Calculated properties

According to MACE-MPA-0 (machine-learned potential), In2GaAlS6 (R3, rhombohedral) has a c44 of 19.29 GPa, a Poisson's ratio (Voigt–Reuss–Hill average) of 0.353, a longitudinal wave speed cL in a polycrystal of 5.214 km s⁻¹, a polycrystalline transverse sound velocity of 2.483 km s⁻¹ and a θD from the mean sound velocity of 304.4 K.
At the DFT (PBEsol) level, Mn2CoPtNi12 (I4/mmm, tetragonal) shows an electronic DOS in a window of about ±0.4 eV centered on the Fermi energy of 1.297 states/eV per atom, a degree of spin polarisation around EF of -34.24 % and a largest single-site spin moment (m_max) of 3.187 μ_B.
According to DFT (r2SCAN), CsLuC2O6 (C2/c, monoclinic) (remark: doubtful) has a mh* (harmonic average over directions) of 2.939 m_0.
At the hybrid DFT (HSE06) level, Sc4Ga3BN8 (Pm) (at 1.5 GPa) shows a computed bandgap of 2.90 eV.
At the DFT (r2SCAN) level, TiWN (Cm, monoclinic) (under biaxial strain of -1.5% in the (001) plane) shows a maximum first-shell bond length around titanium of 2.081 Å and an out-of-plane strain normal to (001) of 1.355 %.
At the GW (G0W0@PBE) level, ZrTi3O8 (P2/m, monoclinic) (under biaxial strain of -3% in the (010) plane) shows a computed lowest direct bandgap of 3.528 eV.
According to rSCAN, CuZnO2 (Pmc21, orthorhombic) has an electronic DOS in a window of about ±0.2 eV centered on the Fermi energy of 0.532 states/eV per atom, a degree of spin polarisation around EF of -96.38 % and a largest single-site spin moment (m_max) of 0.614 μ_B.
At the DFT (LDA) level, Ti4CN3 (Cmmm, orthorhombic) (+1.2% strain applied along the [001] axis) shows an electronic DOS in a window of about ±0.2 eV centered on the Fermi energy of 0.378 states/eV per atom.
At the DFT (PBE) level, TiHf3C3N (R3m, rhombohedral) (+2% biaxial strain parallel to (0001), zero out-of-plane strain) shows an average nearest-neighbor distance ⟨dNN⟩ of 2.277 Å, a smallest first-neighbour distance of titanium of 2.249 Å and a maximum first-shell bond length around titanium of 2.296 Å.
According to DFT (PBEsol), Ca2TeSeO6 (Pm, monoclinic) has a theoretical density of 4.477 g/cm^3, an average nearest-neighbor distance ⟨dNN⟩ of 1.943 Å, a cell parameter a of 4.147 Å, a unit cell dimension b of 5.509 Å, a cell length c of 6.505 Å and a cell angle beta (conventional cell) of 107.2 deg.
At the DFT (PBE) level, Sn3SeTe2 (I4/mmm, tetragonal) shows a computed bandgap of 0.00 eV.
At the SevenNet-0 (machine-learned potential) level, ThIr2Si2 (P4/nmm, tetragonal) shows a volume per atom of 17.6 Å³ per atom.
At the PET-MAD-S 1.6 (machine-learned potential) level, 2H-CuInO2 (P63/mmc) shows a volume per atom of 13.6 Å³ per atom. Experimentally, CuInO2 (R-3m) has a volume of 13.60 Å³/atom (diffraction).
At the DFT (LDA) level, LiNbO3-type LiTaO3 (+2.4% biaxial strain parallel to (11-20), zero out-of-plane strain) shows a strain energy per atom of 12.43 meV/atom and an average in-plane stress (σxx + σyy)/2 (tensile > 0) of 7.709 GPa.
At the DFT (PBE) level, AuCu2AsTe4 (P-42m, tetragonal) shows a theoretical density of 6.558 g/cm^3, an average nearest-neighbor distance ⟨dNN⟩ of 2.618 Å, a cell parameter a of 6.140 Å, a cell length c of 6.107 Å and a mean distance between the tellurium site and the 4 closest atoms of 2.656 Å.
At the DFT (PBE) level, CoCu3Al8 (C2, monoclinic) (+1.5% biaxial strain parallel to (001), zero out-of-plane strain) shows an electronic DOS in a window of about ±0.4 eV centered on the Fermi energy of 0.406 states/eV per atom.
According to rev-vdW-DF2, CoFeSe2 (P-4m2, tetragonal) has a volume per atom of 17.9 Å³ per atom.
At the DFT (PBEsol) level, VW4Ge3Si7 (Cm) (-2.4% biaxial strain in the (100) plane) shows a cell parameter a of 20.03 Å, a unit cell dimension b of 4.443 Å, a cell length c of 4.454 Å, a theoretical density of 10.12 g/cm^3, an average nearest-neighbor distance ⟨dNN⟩ of 2.550 Å and a smallest first-neighbour distance of tungsten of 2.559 Å.
At the DFT (PBE) level, SiGe (Pmm2, orthorhombic) shows a G_VRH of 55.21 GPa and an E_VRH of 133.0 GPa.
At the DFT (PBE) level, Ba3Zr2S4Te3 (I4mm, tetragonal) (under 2 GPa pressure) shows an electronic DOS in a window of about ±0.4 eV centered on the Fermi energy of 0.160 states/eV per atom.
At the DFT (r2SCAN) level, PbCdSe2 (I4/mcm) shows a me* of 0.24 m_0.
At the DFT (r2SCAN) level, ScTaO4 (P-4m2, tetragonal) (remark: doubtful) shows a me* of 0.74 m_0.
At the PBE+D3(BJ) level, Au2WS4 (P-42m) (-3% uniaxial strain along [110]) (remark: without LO-TO splitting) shows a highest Γ-point phonon frequency of 424 cm^-1.
At the DFT (r2SCAN) level, a 2D slab of ZrS2 (uniaxial ε = +1.5% along the shortest lattice translation) shows a strain energy per atom of 2.038 meV/atom and a uniaxial stress (tension positive) of 1.140 N/m.